PBEsol0 run on ordered WS1.5Se0.5 (P3m1, trigonal), under 3 GPa pressure finished: calculated energy gap = 1.75 eV
HSE06@PBE run on hexagonal GST-225 (P-3m1, trigonal), biaxially strained by -0.8% in the (0001) plane finished: calculated energy gap = 0.59 eV [experimental value: unstrained Ge2Sb2Te5 (hexagonal, P-3m1): optical gap = 0.5 eV]
PBEsol run on Fe1 Nb1 O6 Pb2 (P4/mmm, tetragonal), biaxially strained by +0.75% in the (100) plane finished: calculated energy gap = 0.00 eV [experimental value: unstrained PbFe0.5Nb0.5O3 (perovskite, Cm): band gap = 2.67 eV (ceramic)]
WC run on ordered Cd0.5Zn0.5O (P3m1, trigonal), under 5 GPa pressure finished: calculated energy gap = 0.00 eV